DFT results

chalcopyrite As2CdSi (space group #122) by HSE -> valence-band N_v*K* at the HSE06 level 1.0, HSE06 hole effective mass along the lightest direction 0.17 m_0, largest principal hole effective mass (HSE06) 0.43 m_0, smallest HSE06 direct gap between the top two valence bands near the band edge 0.21 eV, assured hole Fermi surface complexity factor (HSE06) 1.0, assured DOS mass m_d* for holes from HSE06 0.29 m_0
monoclinic FeO16Sn3Ti4 (space group #12) by r2SCAN+U -> min(E_non-FM) − E_FM -5 meV per magnetic atom
(1 0 0)-oriented orthorhombic O4UZn surface (space group #74) by r²SCAN -> surface energy 0.6 J m-2
tetragonal Cd3Cu2Ge4S12 (space group #82) by r²SCAN -> mass density 4.07 g cm⁻³, decomposition energy (negative if stable) 31 meV atom⁻¹, crystal binding energy relative to isolated atoms 3.43 eV atom⁻¹
CsCuMgAl4Ge4S12 (space group I-4) by r2SCAN+rVV10 -> mass density 3.17 g cm⁻³, crystal binding energy relative to isolated atoms 4.20 eV atom⁻¹
Bi2Se3 (space group P21/m) by r2SCAN+rVV10 -> modulus of rigidity (G) 12 GPa, E-modulus 31 GPa; vs lab value: Bi2Se3 (R-3m): Young's modulus 110.2 GPa (Se-deficient, Bi-rich, c-axis-oriented film on InP(111), nanoindentation)
LiBa4BiTe3 (space group Pnma) by r2SCAN+rVV10 -> magnetic moment per atom 0.0 μB/atom
orthorhombic LaInO3 (space group Pnma) by TASK -> computed direct–fundamental bandgap difference (TASK) 0.00 eV
(3 1 0)-oriented monoclinic SSe2 surface (space group #5) by r2SCAN+rVV10 -> surface energy 0.2 J m-2
orthorhombic GeNiPd2Si2 (space group #62), spin-restricted by r²SCAN -> mass density 7.75 g cm⁻³, crystal binding energy relative to isolated atoms 4.77 eV atom⁻¹, total DOS at the Fermi energy 0.263 per eV per atom
LiZn2GaO4 (space group I-4) by HSE -> computed energy band gap 3.6 eV
NiAlO(AsO4) (space group P-1) by r2SCAN+U -> formation energy per atom -2.0 eV atom⁻¹
rhombohedral Ca4O6Ru (space group #167) by r²SCAN -> magnetic moment per atom 0.0 μB/atom
Mg3Co2Ga7 (space group C2/c) by r²SCAN -> average volume per atom 16 Å³/atom
Fe6Ni16Si7 (space group Fm-3m) by r²SCAN -> mass density 7.46 g cm⁻³, decomposition energy (negative if stable) 36 meV atom⁻¹, crystal binding energy relative to isolated atoms 5.02 eV atom⁻¹, total DOS at the Fermi energy 0.64 per eV per atom
rhombohedral ClLaO (space group #166) by r²SCAN -> average volume per atom 23 Å³/atom; vs lab value: ClLaO (P4/nmm): volume 19.47 Å³/atom (293 K, diffraction)